First-principles data

Compound & Space group & Case & measured & Functional & Remark & Average volume per atom [Å³/atom] \\
\hline
InBSb$_{2}$ & P3m1 & - & - & DFT (PBEsol) & - & 25 \\
KFe2BiAs & I4mm & - & - & DFT (PBEsol) & - & 21 \\
GaAl2N3 & P3m1 & - & - & MACE-MPA-0 (machine-learned potential) & - & 11 \\
Ta$_{3}$SeI$_{7}$ & P6$_{3}$mc & at 2 GPa & - & PET-OMAD-S+D3(BJ) (machine-learned potential) & - & 27 \\
rhombohedral BiFeO3 & R3c & +1% uniaxial strain along [11-20] & unstrained BiFeO3 (R3c): volume = 12.40 Å³/atom (10 K, diffraction) & MACE-MPA-0 (machine-learned potential) & not the ground state & 13 \\
TiMoN & P3m1 & - & - & TPSS & - & 12 \\
Mg$_{5}$Zn$_{2}$O$_{7}$ & C2/m & +1.5% biaxial strain in the (100) plane & - & DFT (PBE) & - & 10 \\
Sc$_{4}$InN$_{5}$ & R$\bar{3}$m & +1.6% biaxial strain in the (0001) plane & - & MACE-MPA-0 (machine-learned potential) & - & 12 \\
sodium orthovanadate & I$\bar{4}$2m & +2.4% biaxial strain in the (001) plane & - & SevenNet-l3i5 (machine-learned potential) & - & 16 \\
RhCo$_{2}$ & C2/m & -1% uniaxial strain along [010] & - & PET-OMat-S (machine-learned potential) & - & 12 \\
ZrVRe & Imma & - & - & PET-OMAD-S (machine-learned potential) & - & 17 \\
Al$_{3}$PAs$_{2}$ & P3m1 & - & - & DFT (PBE) & - & 23 \\
tungsten triselenide & Imma & - & - & PET-OMAD-S (machine-learned potential) & - & 22 \\
WZ gallium arsenide & - & +3.6% uniaxial strain along [11-20] & unstrained GaAs (F-43m): volume = 22.59 Å³/atom (diffraction) & PET-OMAD-S (machine-learned potential) & - & 23 \\
CaSnPbCl6 & P312 & -1.2% biaxial strain in the (0001) plane & - & PET-OMat-S (machine-learned potential) & - & 31 \\
HZO & I4$_{1}$md & - & - & DFT (PBEsol) & - & 11 \\